PbCdSSe in P-6m2, pressurized to 3 GPa by PET-OMAD-S+D3(BJ) (machine-learned potential) -> average volume per atom 27 Å^3/atom
FePdNi2 in R3m, -2% uniaxial strain along [0001] by EAM (force field) -> average volume per atom 12 Å^3/atom
Cd6SeTe5 in P-3m1 by DFT (PBE) -> average volume per atom 28 Å^3/atom
Li2S3 in Cmc21 by PET-MAD-S 1.6 (machine-learned potential) -> average volume per atom 19 Å^3/atom
ZnCd2Hg3S3Te3 in Cm, ε_biax = -1% in the (001) plane by DFT (PBEsol) -> average volume per atom 28 Å^3/atom
La2ScAlO6 in P4/mmm by DFT-LDA -> average volume per atom 12 Å^3/atom
wurtzite silicon carbide, ε_biax = +2.4% in the (10-10) plane by MEAM (force field) -> average volume per atom 11 Å^3/atom; vs observed: unstrained SiC (P63mc): volume 10.34 Å³/atom (diffraction)
Ge6C5 in C2/m by MACE-MPA-0 (machine-learned potential) -> average volume per atom 13 Å^3/atom
ordered In0.5Ga0.5Sb in Pmmn, pressurized to 8 GPa by DFT (PBEsol) -> average volume per atom 23 Å^3/atom
AgInCuSn in Pm, ε_biax = +2.4% in the (001) plane by DFT-LDA -> average volume per atom 19 Å^3/atom
ordered RuGe0.25Si0.75 in R3, +4.5% uniaxial strain parallel to [0001] by DFT (PBEsol) -> average volume per atom 14 Å^3/atom
HfSnGeSi3N8 in Pm by PET-MAD-S 1.6 (machine-learned potential) -> average volume per atom 13 Å^3/atom
ordered Zr0.5Ti0.5Cl4 in P2, ε_biax = +0.5% in the (001) plane by r2SCAN+D3(BJ) -> average volume per atom 26 Å^3/atom
MoSSe in P-6m2 by PET-OMat-S+D3(BJ) (machine-learned potential) -> average volume per atom 19 Å^3/atom
PbTiCl6 in Pmma by rVV10 -> average volume per atom 27 Å^3/atom
ordered Al0.5In0.5N in R-3m, +2.25% uniaxial strain parallel to [0001] by DFT-LDA -> average volume per atom 10 Å^3/atom
TiMoN2 in P4/mmm by DFT (r2SCAN) -> average volume per atom 10 Å^3/atom
NiAs-type MnSe in P63/mmc by PBE+U -> average volume per atom 21 Å^3/atom; vs observed: MnSe (P63mc): volume 24.70 Å³/atom (diffraction)
Hf3Zr6V4Co in P63/mmc by DFT (PBE) -> average volume per atom 19 Å^3/atom
La2Fe2AlB2 in C2/c by DFT (PBE) -> average volume per atom 16 Å^3/atom
tetragonal BaNi2As2 in I4/mmm, +1.2% uniaxial strain parallel to [110] by MACE-MPA-0 (machine-learned potential) -> average volume per atom 20 Å^3/atom
LuBa2Cu3O6 in P4/mmm, ε_biax = +2% in the (110) plane by PET-OMat-S (machine-learned potential) -> average volume per atom 15 Å^3/atom; vs observed: unstrained LuBa2Cu3O6 (P4/mmm): volume 14.55 Å³/atom (diffraction)
Mg3ZnO4 in P4/mmm by WC -> average volume per atom 9 Å^3/atom
tetragonal BaO2 in I4/mmm, +0.8% biaxial strain in the (100) plane by DFT (PBE) -> average volume per atom 18 Å^3/atom; vs observed: unstrained BaO2 (I4/mmm): volume 16.52 Å³/atom (diffraction)
ordered MgTe0.25Se0.75 in P-43m by MACE-MPA-0 (machine-learned potential) -> average volume per atom 29 Å^3/atom
Pt2AgZn in Pmmm, ε_biax = +1% in the (100) plane by optB88-vdW -> average volume per atom 16 Å^3/atom
CoFePt2 in P4/mmm by PET-OMat-S (machine-learned potential) (remark: not the ground state) -> average volume per atom 13 Å^3/atom
Sr2SnTiO6 in Fm-3m, pressurized to 10 GPa by rigid-ion Morse (force field) -> average volume per atom 12 Å^3/atom
ordered Ta0.5Nb0.5P in Imm2, +3% uniaxial strain parallel to [010] by DFT (PBEsol) -> average volume per atom 16 Å^3/atom
NaCl-type lithium bromide, pressurized to 6 GPa by PBE+D4 -> average volume per atom 17 Å^3/atom; vs observed: LiBr (Fm-3m) at ambient pressure: volume 20.81 Å³/atom (diffraction)
TiRu3O8 in C2/m by optB88-vdW -> average volume per atom 11 Å^3/atom
Cr3MnGaIn in P4mm by DFT (PBE) -> average volume per atom 13 Å^3/atom